{"compound": "high-pressure rhombohedral KO3Cl", "method": "GW (G₀W₀@PBE)", "calculated minimum direct band gap [eV]": 8.502, "observed": "KO3Cl (P21/m): band gap = 8.0 eV (reflection and photoemission yield spectra)"}
{"compound": "tetragonal Pb3Be3S2Se4", "space_group": "P4mm", "method": "DFT-PBE", "cell volume per atom [A^3/atom]": 23.7}
{"compound": "cubic Y3InO", "space_group": "Pm-3m", "method": "WC", "density of electronic states g(E) within roughly 0.2 eV on either side of the Fermi level [states/eV per atom]": 0.552}
{"compound": "PdNiZn2", "space_group": "Pmmm", "system": "+2.4% shear strain between [100] and [001]", "method": "optB86b-vdW", "density of electronic states g(E) within roughly 0.2 eV on either side of the Fermi level [states/eV per atom]": 0.275, "mean Fermi speed [10⁵ m/s]": 8.040, "E_strain [meV per atom]": 1.149, "stress in shear [GPa]": 1.269}
{"compound": "Pb4SeTe3", "space_group": "P3m1", "method": "DFT-PBE", "hole effective mass mh* harmonically averaged over directions [m0]": 0.378}
{"compound": "monoclinic Co2PtNi", "space_group": "C2/m", "system": "biaxially strained by +2.4% in the (001) plane", "method": "DFT-PBEsol", "net magnetic moment μ [μB/atom]": 1.10}
{"compound": "Zr2Co21B6", "space_group": "Fm-3m", "method": "DFT (LDA)", "density of electronic states g(E) within roughly 0.4 eV on either side of the Fermi level [states/eV per atom]": 1.185, "electron spin polarization in an energy window around EF [%]": -38.02, "maximum atom-resolved spin moment [μ_B]": 1.517}
{"compound": "rhombohedral Pb2ZrTiO6 (lead zirconate titanate 50/50)", "space_group": "R3m", "system": "biaxially strained by +1.6% in the (0001) plane", "method": "WC", "remark": "doubtful: it includes the strain energy of another functional's geometry", "E_strain [meV per atom]": 6.500}
{"compound": "hexagonal AlBN2", "space_group": "P-6m2", "method": "r2SCAN+rVV10", "cell volume per atom [A^3/atom]": 11.3}
{"compound": "tetragonal InGaAl2N4", "space_group": "I-4", "system": "+1.2% [100] uniaxial strain", "method": "PET-MAD-S 1.6 (machine-learned potential)", "cell volume per atom [A^3/atom]": 11.8}
{"compound": "orthorhombic Cu3Sn", "space_group": "Pmmn", "method": "DFT-PBE", "largest Sn–ligand distance in the first coordination shell [Å]": 2.810}
{"compound": "tetragonal BaSrHf2O6", "space_group": "P4/mmm", "system": "biaxially strained by +1.5% in the (110) plane", "method": "DFT-PBEsol", "remark": "doubtful", "hole effective mass mh* harmonically averaged over directions [m0]": 1.211}
{"compound": "ZnTe (zinc telluride)", "method": "SevenNet-l3i5 (machine-learned potential)", "G_Hill [GPa]": 19.30, "E_VRH [GPa]": 50.72, "elastic stiffness c11 [GPa]": 59.88, "elastic stiffness c12 [GPa]": 38.22, "elastic stiffness c44 [GPa]": 28.40, "observed": "shear modulus = 23.4 GPa, Young's modulus = 61.1 GPa, C11 = 72.2 GPa (cubic), C12 = 40.9 GPa (cubic), C44 = 30.8 GPa (cubic)"}
{"compound": "La2Sn", "space_group": "P63/mmc", "method": "PET-OMat-S (machine-learned potential)", "cell volume per atom [A^3/atom]": 32.1}
{"compound": "monoclinic BiSbGa2Te6", "space_group": "Pm", "system": "-0.75% [010] uniaxial strain", "method": "PBE+D3(BJ)", "lattice constant a [Å]": 7.277, "lattice parameter b [Å]": 4.083, "c-axis length [Å]": 10.04, "theoretical density [g/cm^3]": 7.069, "average nearest-neighbor distance [Å]": 2.881, "shortest Te nearest-neighbour distance [Å]": 2.779}
{"compound": "tetragonal LaFeAl2O6", "space_group": "I-42m", "method": "DFT-PBEsol", "remark": "not the ground state", "hole effective mass mh* harmonically averaged over directions [m0]": 0.898, "maximum atom-resolved spin moment [μ_B]": 3.704}
{"compound": "orthorhombic GaIn2As3", "space_group": "Cmcm", "system": "under 6 GPa pressure", "method": "MACE-MPA-0 (machine-learned potential)", "cell volume per atom [A^3/atom]": 20.5}
{"compound": "orthorhombic SrMgHfPbO6", "space_group": "Pmm2", "system": "lattice parameters set to SrMgHfTiO6 values", "method": "DFT-PBE", "conduction-band effective mass [m0]": 0.46}
{"compound": "orthorhombic ordered Hf0.5Zr0.5O2", "space_group": "Cmmm", "method": "LDA (VWN)", "calculated Eg [eV]": 3.60}
{"compound": "rhombohedral Au5Ga", "space_group": "R32", "method": "DFT (LDA)", "calculated Eg [eV]": 0.00}
{"compound": "orthorhombic Al2O3 (aluminium oxide)", "space_group": "Fdd2", "method": "HSE06@PBE", "calculated minimum direct band gap [eV]": 6.163, "observed": "Al2O3 (sapphire, R-3c): band gap = 9.0 eV (300 K)"}
{"compound": "tetragonal InPS4", "space_group": "I-4", "system": "+1% [100] uniaxial strain", "method": "DFT-PBE", "cell volume per atom [A^3/atom]": 26.2, "observed": "unstrained InPS4 (I-4): volume = 23.87 Å³/atom (diffraction)"}
{"compound": "monoclinic Mo3Nb2Cr3N8", "space_group": "Pm", "method": "MACE-MPA-0 (machine-learned potential)", "remark": "not the ground state; doubtful: it relaxed to a cell whose proportions differ from the given one's by over 8%", "G_Hill [GPa]": 83.23, "E_VRH [GPa]": 224.4, "νH": 0.348, "polycrystalline P-wave velocity [km/s]": 6.782, "speed of sound (shear waves, polycrystal) [km/s]": 3.274, "Debye temperature derived from elastic moduli [K]": 510.0}
{"compound": "orthorhombic WMoGeSi3", "space_group": "Amm2", "method": "PET-OMat-S (machine-learned potential)", "cell volume per atom [A^3/atom]": 14.0}